Calculated properties

## SrFe2O4 [Pnma]
r²SCAN+U results
volume: 11 Å³/atom
expt.: SrFe2O4 (P21/c): volume 14.32 Å³/atom (diffraction)

## InGaF6 [R-3]
HSE06 with spin-orbit coupling where it matters, at 300 K results
density-of-states mass of the electrons in HSE06: 0.51 mₑ

## hexagonal MgHfTaN3 [P63mc], (10-10) slab
DFT (r2SCAN) results
surface energy: 2.1 J/m2

## tetragonal Ga2GeAs [P-4m2]
G0W0 from r²SCAN results
lifetime of electrons at 2 eV by G0W0: 23.1 fs
inelastic mean free path of electrons at 2 eV by G0W0: 14.1 nm
inelastic mean free path of electrons at 5 eV by G0W0: 2.2 nm
lifetime of holes at 2 eV by G0W0: 4.1 fs
inelastic mean free path of holes at 2 eV by G0W0: 2.4 nm

## perovskite CaMnO3 [Pnma]
DFT (r2SCAN) results
formation energy: -2.6 eV/atom
expt.: formation enthalpy -1238 kJ/mol (powder)

## rhombohedral LiAlP2S6 [R3]
HSE06+D3 results
theoretical band gap: 3.7 eV

## tetragonal scheelite BiVO4, temperature: 300
derived from AMSET without the carriers' screening of phonons (r²SCAN's bands fitted to HSE06's, with spin-orbit coupling), and from the phonons' Boltzmann equation (r²SCAN) results
peak figure of merit with electrons at 900 K for the lattice scaled from 300 K: 0.43

## Hg2GaTe3Br [P21]
r²SCAN+rVV10 results
formation energy: -0.3 eV/atom

## orthorhombic NaCd12In [Ima2]
DFT (r2SCAN) results
highest vibration at Γ, without the longitudinal shift: 154 cm⁻¹
lowest optical vibration: 32 cm⁻¹
frequency of Na in step with its own copies: 52 cm⁻¹

## HoSnF7 [P21]
r²SCAN0, of the electrons alone, at long wavelengths results
birefringence: 0.009
refractive index: 1.431

## cubic Li7Cu3AlGe4 [P-43m], (111) slab
r²SCAN+rVV10 results
surface energy: 1.1 J/m2

## rhombohedral Mg3Cu8Sn [R3m]
r²SCAN, from the optical spectrum results
plasma energy of the free electrons: 5.21 eV

## rhombohedral Mg2SeS [R-3m]
hybrid DFT (HSE06) results
lattice thermal conductivity along a at 300 K by the Boltzmann equation in HSE06: 5.06 W/(m K)
lattice thermal conductivity along b at 300 K by the Boltzmann equation in HSE06: 5.06 W/(m K)
lattice thermal conductivity along c at 300 K by the Boltzmann equation in HSE06: 5.03 W/(m K)
free path beyond which half of the heat is carried at 300 K by the Boltzmann equation in HSE06: 13.4 nm
mean lattice thermal conductivity with one isotope of each element at 300 K by the Boltzmann equation in HSE06: 5.19 W/(m K)
share of the heat-carrying phonons' scattering that is by four-phonon collisions at 300 K by the Boltzmann equation in HSE06: 11.9 %

## Ni2MnS3 [P63/mmc], gap: HSE06
r²SCAN with the gap of HSE06, with independent particles results
thickness for an optical density of 3 at 193 nm: 79 nm
film's refractive index n at 193 nm: 2.20
film's extinction coefficient k at 193 nm: 1.33

## orthorhombic In18O19 [Imm2]
r²SCANh results
formation energy: -1.6 eV/atom

## rhombohedral CaHgO2 [R-3m]
r²SCAN0, of the electrons alone, at long wavelengths results
birefringence: 0.239
refractive index: 1.882

## tetragonal ThAsS [P4/nmm]
r²SCAN+rVV10 results
theoretical band gap: 0.0 eV

## rhombohedral BiSiSe3 [R-3], temperature: 600, bands: hse06, carriers: electrons, doping: 19
r²SCAN's bands fitted to HSE06's (with spin-orbit coupling) results
band gap of the bands used, in HSE06 with spin-orbit coupling: 0.72 eV

## K2Na2O [P63/mmc], no spin
DFT (r2SCAN) results
formation energy: -0.4 eV/atom

## tetragonal CuBe2BS4 [I-4]
hybrid DFT (HSE06) results
theoretical least direct gap: 3.05 eV
density: 3.21 g/cm³

## triclinic Mg4HfN4 [P-1]
DD-RSH-CAM with spin-orbit coupling results
theoretical band gap: 2.8 eV

## rhombohedral (H3O)NO3 [R-3]
r²SCAN+rVV10 results
shear modulus: 6 GPa
Young's modulus: 15 GPa

## hexagonal Ta2Fe3Co [P63/mmc]
DFT (r2SCAN) results
mean ε2 of the transitions between bands from 800 to 2500 nm: 48.4
mean absorption of a small sphere in water from 700 to 1350 nm: 4.0 μm² per μm³
mean absorption of a small sphere in water from 400 to 700 nm: 11.2 μm² per μm³

## rhombohedral Ta3Mo4Sb [R3]
DFT (r2SCAN) results
shear modulus: 81 GPa
Young's modulus: 218 GPa

## tetragonal Nb2MoSe [P4/nmm], spin-orbit: if heavy
DFT (r2SCAN) results
logarithmic mean energy of the phonons that couple in r2SCAN, with any correction for spin-orbit coupling: 17.2 meV
London penetration depth without defects in r2SCAN, with any correction for spin-orbit coupling: 73 nm
coherence length without defects in r2SCAN, with any correction for spin-orbit coupling: 28 nm
spread of the superconducting gap over the Fermi surface in r2SCAN, with any correction for spin-orbit coupling: 54 %
product of λ and the phonons' mean square energy in r2SCAN, with any correction for spin-orbit coupling: 337 meV²

## rhombohedral LuBiO3 [R3c]
DFT (r2SCAN) results
lattice thermal conductivity along a at 300 K by the Boltzmann equation in r2SCAN: 3.46 W/(m K)
lattice thermal conductivity along b at 300 K by the Boltzmann equation in r2SCAN: 3.46 W/(m K)
lattice thermal conductivity along c at 300 K by the Boltzmann equation in r2SCAN: 3.50 W/(m K)
free path beyond which half of the heat is carried at 300 K by the Boltzmann equation in r2SCAN: 34.6 nm
mean lattice thermal conductivity with one isotope of each element at 300 K by the Boltzmann equation in r2SCAN: 3.47 W/(m K)
share of the heat-carrying phonons' scattering that is by four-phonon collisions at 300 K by the Boltzmann equation in r2SCAN: 13.0 %

## rhombohedral Ag2F [R-3m], spin-orbit: if heavy
phonons alone in r²SCAN, at 300 K results
phonon-limited resistivity at 300 K in r2SCAN, with any correction for spin-orbit coupling: 12.06 μΩ cm
mean free path of electrons at 300 K in r2SCAN, with any correction for spin-orbit coupling: 20.4 nm

## hexagonal MgHf3N4 [P63/mmc], wavelength: 633, thickness: 10
DFT (r2SCAN) results
least plasma energy over polarisations: 1.63 eV
ratio of the second-greatest to the greatest of the three principal plasma energies: 1
reflectance at 633 nm: 59 %
plasmonic quality −ε1/ε2 at 633 nm: 0.00
lightness L*: 82
redness a*: -3

## trigonal KCOF3 [P-3m1]
hybrid DFT (HSE06) results
theoretical band gap: 8.0 eV

## TiFeRuSi [F-43m]
DFT (r2SCAN) results
bulk modulus: 254 GPa

## Gd2O3 [Ia-3]
DFT (r2SCAN) results
remark: the magnetic order is undecided
largest atomic moment: 6.86 μB
magnetisation: 0.00 T
lead of parallel spins over the best other order: -5 meV per magnetic atom

## rhombohedral LiVO3 [R-3]
at 0 K, the Pockels tensor results
largest clamped Pockels coefficient r: 0.00 pm/V
clamped n³r over the permittivity along the field in the best direction: 0.00 pm/V
largest clamped n³r: 0.00 pm/V